| Formula | Space group | System | Method | Result | observed |
|---|---|---|---|---|---|
| tetragonal AlBN2 | P-4m2 | +4.5% biaxial strain in the (001) plane, other dimensions held | GW (G₀W₀@PBE) | theoretical band gap 4.29 eV | - |
| vacancy-ordered double perovskite cesium tin(IV) iodide | - | - | r²SCAN | volume 46.1 Å³ per atom | volume 43.67 Å³/atom (293 K, diffraction) |
| tetragonal PtTa2W | P4/mmm | - | PBEsol | energy of formation -0.28 eV per atom | - |
| HfNbB2 | R-3m | - | PBEsol | density 9.523 g/cm³; mean distance to the nearest neighbour 2.318 Å; lattice constant a 3.298 Å; lattice constant c 16.28 Å; mean distance from the B site to its 6 nearest neighbours 2.338 Å | - |